First-principles data

- ordered In0.25Al0.75As (Pmm2): DFT-PBEsol lowest zone-center optical phonon frequency (negative if imaginary) 58.54 cm⁻¹, κ_l,avg (300 K) 20.01 W m⁻¹ K⁻¹, average lattice thermal conductivity of the isotopically pure crystal at room temperature 20.04 W m⁻¹ K⁻¹
- BaIn2 (P6/mmm): PET-OMat-S (machine-learned potential) compression modulus 27 GPa
- intermetallic Zn3Al (I4/mmm): HISS calculated energy band gap 0.0 eV
- Ba3SrHf4O12 (barium strontium hafnium oxide) (Amm2), +3.6% isotropic strain within the (001) plane: PET-MAD-S 1.6 (machine-learned potential) (remark: doubtful) atomic volume 15 Å³/atom
- Ge3S5Te (P31m): DFT (LDA) ΔE_f -0.3 eV/atom
- Ti2ZrNi (P4/mmm), on the lattice of Ti2NbNi: DFT-PBEsol density of electronic states g(E) within roughly 0.2 eV on either side of the Fermi level 0.986 states/eV per atom, ⟨v_F⟩ 2.909 10⁵ m/s, isotropically averaged Drude plasma energy 4.368 eV, unscreened plasma energy in the basal plane 4.859 eV, Drude plasma frequency for light polarized along c 3.164 eV, direction-averaged ρλ 10.06 10⁻¹⁶ Ω m²
- intermetallic La6Zn4AlIn (I4/mmm): SevenNet-l3i5 (machine-learned potential) (remark: without LO-TO splitting) highest optical phonon frequency at Γ 180 cm⁻¹
- intermetallic Mg4AlSn (P4/mmm): PET-OMAD-S (machine-learned potential) G_VRH 20.09 GPa, aggregate Young's modulus Y (VRH) 51.57 GPa, elastic constant C11 64.52 GPa, elastic constant C12 25.02 GPa, elastic constant C13 28.87 GPa, elastic constant C33 62.33 GPa
- titanium mononitride (F-43m): RPA@PBEsol (remark: doubtful: it includes the strain energy of another functional's geometry) energy relative to the rock-salt phase 391.9 meV atom⁻¹
- TaMo3Se7Te (P3m1), at 3 GPa: r2SCAN+D3(BJ) calculated energy band gap 0.0 eV
- intermetallic NiPd3Ag (C2/c): DFT-PBEsol (remark: doubtful: it relaxed to a cell whose proportions differ from the given one's by over 8%) compression modulus 182 GPa
- SbAlPAs (Cc): DFT-PBEsol ΔE_f -0.1 eV/atom
- Ag2Si (silver silicide) (Immm): PET-OMAD-S (machine-learned potential) compression modulus 111 GPa
- Re3S3SeTe2 (Cm): r2SCAN+D3(BJ) net spin moment 0.1 μB per atom
- AsIn2LiS2 (I-4m2): HSE12 calculated minimum direct energy gap 1.842 eV
- AuFeO2 (gold iron oxide) (R-3m): DFT-PBEsol (remark: doubtful: it relaxed to a cell whose proportions differ from the given one's by over 8%) density of electronic states g(E) within roughly 0.2 eV on either side of the Fermi level 0.855 states/eV per atom, ⟨v_F⟩ 1.329 10⁵ m/s, spin polarisation in the vicinity of the Fermi level -88.30 %, maximum spin magnetic moment on a single atom 0.974 Bohr magnetons
- ordered Ga0.75Al0.25Sb (Amm2), uniaxial strain ε = +2.4% along [001]: DFT (LDA) atomic volume 28 Å³/atom
- scheelite lutetium orthoniobate (I41/a): HSE06+BSE (remark: doubtful) binding energy of the lowest zero-momentum exciton 0.788 eV, E_X (lowest bright state) 4.952 eV, 589 nm refractive index with excitonic contributions included 2.245
- GePt3Si2TiZr2 (Imm2): GLLB-SC m_h* (harmonic average over directions) 0.515 m_0
- Al3C4Nb3Si2 (P-3m1): DFT-PBEsol density of electronic states g(E) within roughly 0.4 eV on either side of the Fermi level 0.327 states/eV per atom, G_VRH 79.25 GPa, aggregate Young's modulus Y (VRH) 207.6 GPa, elastic constant C11 343.9 GPa, elastic constant C12 104.4 GPa, elastic constant C13 105.3 GPa
- At6F3LaLu2 (Cm): optB88-vdW (remark: doubtful: it includes the strain energy of another functional's geometry) ΔE_f -2.3 eV/atom
- TiZrGe (P4/nmm): DFT-PBEsol elastic constant C44 53.38 GPa, isotropically averaged Drude plasma energy 3.632 eV, unscreened plasma energy in the basal plane 3.796 eV, Drude plasma frequency for light polarized along c 3.279 eV, direction-averaged ρλ 15.35 10⁻¹⁶ Ω m², ρλ figure of merit for basal-plane transport 14.28 10⁻¹⁶ Ω m²
- CsK2O8P2Sc (P-3m1): WC (remark: doubtful: it includes the strain energy of another functional's geometry) ΔE_f -2.6 eV/atom
- ordered Mg0.75Cd0.25O (P3m1): DFT-PBEsol (remark: doubtful) ε_s 7
- Ba2GdO6Sb double perovskite: DFT-PBEsol calculated density 7.137 g/cm3, mean distance to the closest neighbouring atom 2.218 Å, cell length a 8.456 Å, mean distance d_avg of the 6 nearest atoms from the Gd site 2.234 Å; vs expt.: density = 7.054 g/cm³, a = 8.475 Å (295 K, powder X-ray Rietveld refinement)
- BGaNSb (P3m1), +1.2% isotropic strain within the (0001) plane: PET-OMat-S (machine-learned potential) atomic volume 16 Å³/atom
- SrFeF6 (strontium iron fluoride) (R-3): AM05 net spin moment 0.2 μB per atom
- YAlN2 (yttrium aluminum nitride) (P3m1): DFT-PBEsol elastic constant C13 113.9 GPa, elastic constant C33 206.1 GPa, elastic constant C44 34.99 GPa, Poisson's ratio from the Hill-averaged bulk and shear moduli 0.360, longitudinal sound speed in the polycrystalline material 6.779 km s⁻¹, v_t (polycrystal) 3.166 km s⁻¹
- Cu2LuO2ScTe2 (P4mm), in the unit cell of LuScCu2O2Se2: DFT-PBEsol (remark: without LO-TO splitting) highest optical phonon frequency at Γ 567 cm⁻¹
- intermetallic Ag2AuIn (F-43m): WC ΔE_f -0.1 eV/atom
- ScZn2 (P6/mmm): DFT-PBEsol ΔE_f -0.4 eV/atom
- As2BrClMg2S4 (Cm), in the unit cell of Mg2Sb2S4BrCl: vdW-DF-cx calculated energy band gap 1.4 eV